rock-salt CrN (space group Fm-3m) was studied in LDA (remark: not the ground state), where its density of electronic states g(E) within roughly 0.2 eV on either side of the Fermi level equals 1.099 states/eV per atom, its mean carrier speed at the Fermi energy equals 2.626 10⁵ m/s, its spin polarisation near the Fermi level equals 55.80 % and its largest local magnetic moment (spin contribution) equals 1.891 μ_B. In experiments on it, the ordered moment is 2.4 μB (for Cr, in the orthorhombic phase below the Néel point, by neutron diffraction).
Al₅IrRh₄ (space group #83) was studied in PBEsol, where its density of electronic states g(E) within roughly 0.2 eV on either side of the Fermi level equals 0.267 states/eV per atom.
ordered Ge₀.₇₅Sn₀.₂₅ (space group #115) (+2.4% uniaxial deformation along [110], cell otherwise fixed) was studied in LDA, where its density of electronic states g(E) within roughly 0.2 eV on either side of the Fermi level equals 0.043 states/eV per atom, its elastic strain energy equals 4.522 meV/atom and its σ_uniaxial (tensile > 0) equals 2.411 GPa.
Within PBEsol, Al₂CuIr (space group #99) is found to have a density of electronic states g(E) within roughly 0.2 eV on either side of the Fermi level of 0.428 states/eV per atom and a mean carrier speed at the Fermi energy of 4.155 10⁵ m/s.